DFT results

Formula & Symmetry & measured & Functional & Calculated bandgap energy [eV] \\
\hline
γ-bismuth triborate & P2_1/c, No. 14 & BiB3O6 (C2): band gap = 4.55 eV (single crystal) & HSE & 4.8 \\